First-principles data

Calculations on a slab cut parallel to the (0001) plane of Ti (titanium) (thickness ≈ 9 Å) with GGA-PBE yield an electron work function of 4.44 eV. Calculations on the point defect P_Se (site 3 of 3) in a sheet of Hf2SnS3Se3 (1/9 substitution) with GGA-PBE yield an electron work function of 5.91 eV. Calculations on the (001) surface of MnAu2 in I4/mmm (13.0 Å film) with r²SCAN yield an electron work function of 4.69 eV. With GGA-PBEsol, we obtain for the (11-20) face of InAlCTe in R3m, no. 160 (5.4-Å-thick slab) an electron work function of 4.32 eV. Calculations on the (111) face of NaTl-type LiZn in Fd-3m, no. 227 (3.5-Å-thick slab) with DFT-LDA yield an electron work function of 3.06 eV. With PBE+D3(BJ), we obtain for a 2D sheet of TiSn2Se6 in C2/m, no. 12 (2-layer-thick film) an electron work function of 5.65 eV. Calculations on the (001) face of pyrite iridium oxide (9.7-Å-thick slab) with GGA-PBEsol yield an electron work function of 5.51 eV. With GGA-PBEsol, we obtain for the (11-20) surface of β-MoB2 in R-3m (6.0 Å film) an electron work function of 4.87 eV. Calculations on the (001) surface of WTiO4 in P2/c (7.3 Å film) with GGA-PBE yield an electron work function of 4.46 eV. Calculations on a slab cut parallel to the (010) plane of TiRuO4 (approximately 13 Å in thickness, {110}-oriented in the parent tetragonal frame, selenium in place of the outermost oxygen) with WC yield an electron work function of 4.91 eV. With GGA-PBE, we obtain for the (10-10) surface of GaSe in P63/mmc (9.9 Å film) an electron work function of 4.83 eV. Experiment gives GaSe (P-6m2) a work function of 5.2 eV (ultraviolet photoemission in ultrahigh vacuum). With GGA-PBEsol, we obtain for the (100) face of ZrTiSi2 in Pmn21, no. 31 (3.7-Å-thick slab) an electron work function of 4.09 eV.